Calculated properties

PBEsol, Reuss's bound at 300 K run on LuY₂O₄Br (Cmcm) finished: PBEsol Reuss bulk modulus K_R at room temperature = 112.3 GPa
r2SCAN run on YSc₂NbN₄ (I4/mmm) finished: net magnetization = 0.0 Bohr magnetons per atom
r2SCAN+U run on MnNbO₄ (P1̄) finished: net magnetization = 0.0 Bohr magnetons per atom
r2SCAN+rVV10 run on LiCrS₂ (P3̄m1) finished: net magnetization = 0.0 Bohr magnetons per atom
r2SCAN+U run on Na₂Co₅O₁₀ (C2/m) finished: ΔE_f = -1.3 eV per atom
r2SCAN run on KTlO (C2/m) finished: net magnetization = 0.0 Bohr magnetons per atom
r2SCAN run on NaCu₃Te₂ (R3̄m) finished: high-frequency dielectric constant ε_∞ (r2SCAN) = 10.07
PBE run on Cr₂IrPt₅ (Cmmm) finished: atomic volume = 15 Å3/atom
r2SCAN run on TiNbSi (I4/mmm) finished: atomic volume = 16 Å3/atom
r2SCAN run on Co3GeSi2 (P212121) finished: ΔE_f = -0.3 eV per atom
r2SCAN run on magnesium molybdate (MgMoO₄) (Cmcm) finished: calculated energy band gap = 4.3 eV; vs lab value: MgMoO4 (C2/m): optical gap = 4.97 eV (the energy at which the edge's Urbach tails converge, from 100 to 500 K, by optical absorption, on a single crystal)
r2SCAN run on RbHgAs (P63/mmc) finished: net magnetization = 0.0 Bohr magnetons per atom
HSE06 run on Tl₂SiOF₄ (P4/mbm) finished: calculated minimum direct energy gap = 3.94 eV
PBE run on double perovskite YNMO finished: mass density = 5.86 g/cc, energy above the convex hull of competing phases = 15 meV atom⁻¹, E_coh = 6.06 eV per atom
r2SCAN run on RbLiCd₃S₄ (R3m) finished: ΔE_f = -1.0 eV per atom
r2SCAN run on ScWC2 (P63/mmc) finished: net magnetization = 0.0 Bohr magnetons per atom
r2SCAN run on C14 WBe2 (P63/mmc), no spin finished: shear modulus G = 185 GPa, E-modulus = 438 GPa
PBEsol+DMFT at 600 K with a fixed double counting, paramagnetic run on Ti₅Sn₃ (P6₃/mcm) finished: E_g (DMFT, paramagnetic) = 0.0 eV, DMFT mass enhancement = 1.3, linear specific-heat coefficient γ (DMFT, per f.u.) = 22.6 mJ/(mol K²), largest DMFT instantaneous local moment m_inst along the spin quantisation axis = 1.70 Bohr magnetons, largest PM-state long-lived site magnetic moment along one axis calculated with DMFT = 0.2 Bohr magnetons
the RPA on formation and cohesion (on PBEsol's orbitals) run on MgNiGe (Pnma) finished: formation energy from exact exchange plus RPA correlation (EXX+RPA) = -0.37 eV per atom
r2SCAN+rVV10 run on RbRhPb3 (P63/mmc) finished: mass density = 9.28 g/cc, energy above the convex hull of competing phases = 60 meV atom⁻¹, E_coh = 3.35 eV per atom, density of states at the Fermi level = 0.18 per eV per atom
r2SCAN run on K3MnO3I (P63/m) finished: calculated minimum direct energy gap = 3.08 eV
r2SCAN+rVV10 run on nickel carbodiimide (NiCN₂) (R3̄m) finished: shear modulus G = 45 GPa, E-modulus = 122 GPa
r2SCAN run on LiVNi4Ga4 (R-3m) finished: ΔE_f = -0.3 eV per atom
DD-RSH-CAM run on BeB2C2 (Cc) finished: calculated difference between the lowest direct and fundamental band gaps (E_dir − E_g) in DD-RSH-CAM = 0.17 eV